Simulation summary

crystal	space group	case	theory	calculated bandgap energy [eV]	experiment
belloite (Cu(OH)Cl)	-	-	DFT-HSE06	3.31	band gap 2.4 eV (monoclinic Phase-I, powder, UV/Vis absorption)
K3AlSb2O6	P-3m1, No. 164	-	DFT-HSE06	3.50	-
lanthanum iridium telluride (LaIrTe)	F-43m, No. 216	-	DFT-HSE06	0.35	-
VMn intermetallic	Cmmm, No. 65	-	DFT-r2SCAN	0.00	-
potassium silver hydride (K2AgH3)	Cmce, No. 64	-	DD-RSH-CAM with spin-orbit coupling	5.05	-
Lu3GeN	Pm-3m, No. 221	-	DFT-PBE	0.00	-
sodium nickel sulfide (Na2Ni3S4)	Immm, No. 71	-	DFT-HSE06	1.60	-
monocalcium ferrite	Cmc21, No. 36	-	DFT-HSE06	4.40	CaFe2O4 (Pnma): band gap 1.9 eV (p-type)
Hg2HfF6	R-3	no spin	DFT-r2SCAN	3.01	-
Nb2Rh4ZnGa intermetallic	P4/mmm, No. 123	-	DFT-r2SCAN	0.00	-
hexagonal BaTiS3	P63/mmc	-	DFT-HSE06	0.06	band gap 0.35 eV (lowest absorption edge in polarised infrared transmission)
Pd2HgIn intermetallic	Fm-3m, No. 225	-	DFT-r2SCAN	0.00	-
cesium lutetium magnesium oxide (CsLuMgO3)	Cmcm, No. 63	-	r²SCAN+rVV10	4.18	-
NiRuO3(OH)	Pm, No. 6	-	r²SCAN+U	0.65	-
VCo2Ga5 intermetallic	P42/m, No. 84	-	DFT-r2SCAN	0.00	-
cesium oxide (Cs8O)	Fm-3m, No. 225	-	DFT-r2SCAN	0.00	-